DFT results

graphite (C) in P63/mmc by rVV10 -> V/N 9 A^3/atom [measured: volume 8.82 Å³/atom (diffraction)]
rock salt cerium monoantimonide by GGA-PBEsol -> avg. Fermi velocity v_F 0.715 10⁵ m/s, highest spin moment of any atom 0.692 Bohr magnetons [measured: ordered moment 2.06 μB (NaCl structure, for Ce)]
MnFe5Ni6 in P4/mmm, -2% biaxial strain in the (001) plane by GGA-PBEsol -> relative change in the (001) interplanar spacing 1.869 %
H₁₂CrP₄Cl₂I in C2/m by GGA-PBEsol (remark: doubtful) -> directional harmonic mean hole mass ⟨1/m_h*⟩⁻¹ 2.972 m_e